Computed values

Calculations on Pd with GFN1-xTB (tight binding) yield a bulk modulus B<sub>0</sub> of 150 GPa. In the lab, it shows a bulk modulus of 187 GPa (fcc, 298 K, annealed).
With PET-OMAD-S (machine-learned potential), we obtain for Cu<sub>2</sub>GaBTe<sub>4</sub> [I-4] a bulk modulus B<sub>0</sub> of 64 GPa.
Calculations on alpha-Fe with PBEsol yield a bulk modulus B<sub>0</sub> of 232 GPa. In experiments on it, the bulk modulus is 168 GPa (α, 300 K).
Calculations on TaWS<sub>4</sub> [P-6m2] with rev-vdW-DF2 yield a bulk modulus B<sub>0</sub> of 60 GPa.
With PBE, we obtain for Rb<sub>2</sub>Cs<sub>2</sub>PBr [R-3m] a bulk modulus B<sub>0</sub> of 8 GPa.
Calculations on ScTe [Fm-3m] with LDA yield a bulk modulus B<sub>0</sub> of 76 GPa.
With PBEsol, we obtain for Cs<sub>2</sub>NiO<sub>2</sub> [I4/mmm] a bulk modulus B<sub>0</sub> of 26 GPa.
Calculations on ScMn<sub>6</sub>Sn<sub>3</sub>Si<sub>3</sub> [P-6m2] with PET-OMat-S (machine-learned potential) yield a bulk modulus B<sub>0</sub> of 114 GPa.
Calculations on W with PBEsol yield a bulk modulus B<sub>0</sub> of 323 GPa. As measured, it has a bulk modulus of 310 GPa (soft).
With PBE, we obtain for ordered HgS<sub>0.5</sub>Se<sub>0.5</sub> [P3m1] a bulk modulus B<sub>0</sub> of 46 GPa.
Calculations on Mg<sub>2</sub>ZrHfO<sub>6</sub> [P4/mmm] with SevenNet-l3i5 (machine-learned potential) yield a bulk modulus B<sub>0</sub> of 161 GPa.
With PBEsol, we obtain for Na<sub>3</sub>Au [Fm-3m] a bulk modulus B<sub>0</sub> of 22 GPa.
With MACE-MPA-0 (machine-learned potential), we obtain for Sr<sub>2</sub>HgB<sub>2</sub>O<sub>6</sub> [R-3m] a bulk modulus B<sub>0</sub> of 89 GPa.
Calculations on SnP2 [Pa-3] with MACE-MPA-0 (machine-learned potential) yield a bulk modulus B<sub>0</sub> of 57 GPa.
With PBE, we obtain for ZrGeO<sub>4</sub> [I-4m2] a bulk modulus B<sub>0</sub> of 160 GPa. Experimentally, ZrGeO4 (I41/a) has a bulk modulus of 238 GPa (high-pressure angle-dispersive powder X-ray diffraction).
With PBEsol, we obtain for GaP a bulk modulus B<sub>0</sub> of 87 GPa. Experiment gives it a bulk modulus of 91 GPa (zincblende).
With PET-OMat-S (machine-learned potential), we obtain for MnFe<sub>2</sub>NiB<sub>2</sub> [Fmm2] a bulk modulus B<sub>0</sub> of 222 GPa.
With PET-OMat-S (machine-learned potential), we obtain for TaNbNi<sub>2</sub>Al<sub>4</sub> [Cm] a bulk modulus B<sub>0</sub> of 139 GPa.
Calculations on PbS [P6<sub>3</sub>/mmc] (started as NiAs type) with LDA yield a bulk modulus B<sub>0</sub> of 62 GPa. Experiment gives PbS (galena, Fm-3m) a bulk modulus of 62.2 GPa (single crystal, 298 K, from single-crystal elastic constants).
With PBEsol, we obtain for Ba<sub>2</sub>PbSnO<sub>6</sub> [Fm-3m] a bulk modulus B<sub>0</sub> of 130 GPa.
Calculations on Ba<sub>3</sub>ZrPb<sub>2</sub>O<sub>9</sub> [P-3m1] with r2SCAN yield a bulk modulus B<sub>0</sub> of 137 GPa.
With PBE, we obtain for InGaAs2 [P-4m2] (on the lattice of InGaP2) a bulk modulus B<sub>0</sub> of 92 GPa.
With LDA, we obtain for In5AlBi6 [P-4m2, no. 115] a bulk modulus B<sub>0</sub> of 42 GPa.
Calculations on PbGe [F-43m] (on the lattice of PbSn) with MS2 yield a bulk modulus B<sub>0</sub> of 17 GPa.